Calculated properties

perovskite O<sub>3</sub>TiY (space group Pnma) / r2SCANh / elastic stiffness c33 298 GPa / elastic stiffness c44 74.0 GPa / elastic stiffness c66 98.4 GPa
cubic Laves phase lanthanum dialuminide (space group Fd-3m) / vdW-DF2 / ΔH<sub>f</sub> -0.49 eV atom⁻¹; vs lab value: formation enthalpy -36 kcal/mol (298 K)
gadolinium sesquioxide (Gd<sub>2</sub>O<sub>3</sub>) (space group Ia-3) / rVV10 / ΔH<sub>f</sub> -3.67 eV atom⁻¹; vs lab value: formation enthalpy -1819.6 kJ/mol (298.15 K)
MoO<sub>7</sub>TeZn<sub>2</sub> (space group P2<sub>1</sub>) / optB86b-vdW / computed band-gap energy 3.30 eV
europium(II) titanate (EuTiO<sub>3</sub>) (space group Pm-3m) / revPBE+D3 (remark: in its own antiferromagnetic order) / net magnetization 0.00 μ_B/atom; vs lab value: EuTiO3 (I4/mcm): saturation moment per atom 1.386 μB (powder, in a saturating field, 1.3 K, saturation magnetisation above 1.4 T)
Sr2YTaO6 (space group P21/c) / HSE06+D3 / ε<sub>inf</sub> 3.85
smithsonite (zinc(II) carbonate) / PBEsol, at 300 K with vibrations, on the crystal relaxed again in that / atomic volume 9.5 A^3/atom; vs lab value: volume 9.39 Å³/atom (diffraction)
tetragonal titanium dodecaberyllide / optB88-vdW / ΔH<sub>f</sub> -0.15 eV atom⁻¹
inverse spinel diiron nickel tetraoxide (space group Imma) / r2SCAN+D3 (remark: D3 may have made this false) / computed band-gap energy 0.67 eV
Cs<sub>3</sub>Cu<sub>2</sub>I<sub>5</sub> (space group Pnma) / HSE06 / atomic volume 45.2 A^3/atom; vs lab value: volume 42.57 Å³/atom (diffraction)
defect chalcopyrite CdIn2Te4 (space group I-4) / rev-vdW-DF2 / computed band-gap energy 0.70 eV; vs lab value: band gap 1.15 eV (indirect)
spinel zinc thiochromite (space group Fd-3m) / PBE+U / net magnetization 0.86 μ_B/atom; vs lab value: saturation moment per atom 0.8571 μB (single crystal, in a saturating field, 1.5 K, pulsed-field magnetisation)